1. Sn2Si15 in P222_1, orthorhombic: r2SCAN+rVV10 volume 22 Å3/atom
2. V3AlSr8O16 in C2/m, monoclinic: r2SCAN+U modulus of rigidity (G) 80 GPa, Young's modulus of elasticity 200 GPa
3. Th8EuPb7Cl48 in P-3, trigonal: r2SCAN+rVV10 modulus of rigidity (G) 8 GPa, Young's modulus of elasticity 21 GPa
4. Al2NaKTe2S2 in P42_12, tetragonal: r2SCAN+rVV10 density 3.45 g/cm3, energy relative to competing phases 68 meV atom⁻¹, E_coh 3.71 eV/atom
5. Co3Fe5 in Im-3m, cubic: r2SCAN compression modulus 207 GPa
6. PtRh6Mg4As6 in Im-3m, cubic, (111) facet: RPBE DFT (RPBE) adsorption energy for H* -0.26 eV, E_ads of CH3 (RPBE) 1.13 eV, ΔE(*H) − ΔE(*CH3) (GGA-RPBE) -1.39 eV
7. Ni6GeP2 in P-62m: r2SCAN modulus of rigidity (G) 45 GPa, Young's modulus of elasticity 126 GPa
8. Al5Ag3S9 in Cc, monoclinic: r2SCAN r2SCAN-calculated ε_inf 5.20
9. Nd2Re3B6 in C2/c, (010) surface: r2SCAN E_surf 2.0 J m⁻²
10. titania (TiO2) in C2/m, monoclinic: r2SCAN volume 12 Å3/atom [measured: TiO2 (P42/mnm): volume = 10.40 Å³/atom (diffraction)]
11. Mg2Tb3Na2B4 in P-3m1, trigonal: r2SCAN+rVV10 compression modulus 47 GPa
12. Tc3Pt in P63/mmc, slab: large: r2SCAN r²SCAN adsorption energy difference ΔE_N* − ΔE_O* 0.05 eV